With PET-OMAD-S (machine-learned potential), we obtain for rhombohedral Ta5Cr2 [R-3m] a volume per atom of 16 Å3/atom. Calculations on trigonal InGaNSb [P3m1] (under 12 GPa) with DFT-PBEsol yield a volume per atom of 17 Å3/atom. Calculations on tetragonal Y2O2Te [I4/mmm] (ε_biax = +2% in the (110) plane) with PET-OMat-S (machine-learned potential) yield a volume per atom of 20 Å3/atom. With PET-OMat-S (machine-learned potential), we obtain for La2Pd2Al [Fdd2] a volume per atom of 24 Å3/atom. Calculations on orthorhombic Cl [Cmce] (under 6 GPa) with r2SCAN+D3(BJ) yield a volume per atom of 20 Å3/atom. Measurements on Cl (Cmce) at ambient pressure find a volume of 27.89 Å³/atom (55 K, diffraction). With MACE-MPA-0 (machine-learned potential), we obtain for orthorhombic K2CdGe [Cmcm] a volume per atom of 34 Å3/atom. Calculations on orthorhombic CoCu2Pt2Pd4 [Imm2] with EAM (force field) yield a volume per atom of 14 Å3/atom. Calculations on Sc6Mn3AlGa2C3 [C2/m] (-0.8% uniaxial strain along [100]) with DFT (r2SCAN) yield a volume per atom of 15 Å3/atom. With DFT (LDA), we obtain for Sc2TiZnN [P4/mmm] (-4.5% uniaxial strain along [001]) a volume per atom of 15 Å3/atom. Calculations on trigonal CTe2 [P-3m1] with r2SCAN+rVV10 yield a volume per atom of 21 Å3/atom. With hybrid DFT (HSE06), we obtain for tetragonal LiFeS2 [I-42d] a volume per atom of 20 Å3/atom. Calculations on orthorhombic Ag7Cu [Fmmm] with DFT (r2SCAN) yield a volume per atom of 17 Å3/atom. With MACE-MPA-0 (machine-learned potential), we obtain for cubic Sn3As4 [P-43m] (under 2 GPa) a volume per atom of 28 Å3/atom. With PET-OMat-S (machine-learned potential), we obtain for rhombohedral LaCoO3 a volume per atom of 12 Å3/atom. In experiments on LaCoO3 (Pm-3m), the volume is 11.15 Å³/atom (diffraction). Calculations on rhombohedral Zn2Hf7O16 [R-3] with DFT-PBEsol yield a volume per atom of 12 Å3/atom. Calculations on Ta2MnPd9 [I4/mmm] (-1.2% uniaxial strain along [100]) with DFT-PBEsol (remark: not the ground state) yield a volume per atom of 15 Å3/atom. Calculations on trigonal HfTiBr6 [P-31m] (ε_biax = +1.5% in the (11-20) plane) with rev-vdW-DF2 yield a volume per atom of 30 Å3/atom. Calculations on tetragonal ScTiN2 [P4/mmm] with PET-OMAD-S (machine-learned potential) yield a volume per atom of 10 Å3/atom. With DFT-PBEsol, we obtain for orthorhombic NiVO4 [Imma] (ε_biax = -2.4% in the (001) plane) (remark: doubtful) a volume per atom of 9 Å3/atom. Calculations on tetragonal CuTa2O6 [P4_2/mnm] with DFT-PBEsol yield a volume per atom of 11 Å3/atom. With r2SCAN+D3(BJ), we obtain for C26H17F2NO4 [P-1] (at 2 GPa) a volume per atom of 9 Å3/atom. In experiments on C26H17F2NO4 (P-1) at ambient pressure, the volume is 10.11 Å³/atom (173 K, diffraction). Calculations on tetragonal LuSnO [P4/nmm] with hybrid DFT (HSE06) yield a volume per atom of 19 Å3/atom. Calculations on tetragonal Ac2HfN2S2 [I4/mmm] with mBEEF yield a volume per atom of 20 Å3/atom. With DFT-PBEsol, we obtain for orthorhombic MoIrCo5Al [Amm2] (ε_biax = -0.5% in the (100) plane) a volume per atom of 11 Å3/atom. Calculations on monoclinic YScCu2Te4 [P2/m] with AM05 yield a volume per atom of 26 Å3/atom. With HSE06+D3(BJ), we obtain for Bi2Te3-type In2Te3 (under 2 GPa) a volume per atom of 28 Å3/atom. As measured, In2Te3 (F-43m) at ambient pressure has a volume of 35.18 Å³/atom (diffraction). Calculations on hexagonal diamond Si [P63/mmc] with DFT (LDA) yield a volume per atom of 20 Å3/atom. Measurements on Si (Fd-3m) find a volume of 20.02 Å³/atom (298 K, diffraction). Calculations on PtPdAgGa [P4mm] with DFT (LDA) yield a volume per atom of 15 Å3/atom. Calculations on cubic TiPd7 [Fm-3m] (under 3 GPa) with DFT (r2SCAN) yield a volume per atom of 15 Å3/atom. With hybrid DFT (HSE06), we obtain for Zn7MgSe7Te [P3m1] a volume per atom of 24 Å3/atom. Calculations on cubic Te [Pm-3m] (under 1.5 GPa) with hybrid DFT (HSE06) yield a volume per atom of 31 Å3/atom. Experiment gives Te (P3121) at ambient pressure a volume of 33.94 Å³/atom (diffraction). With DFT (r2SCAN), we obtain for tetragonal Cd2PbSiAs4 [I-42m] a volume per atom of 27 Å3/atom.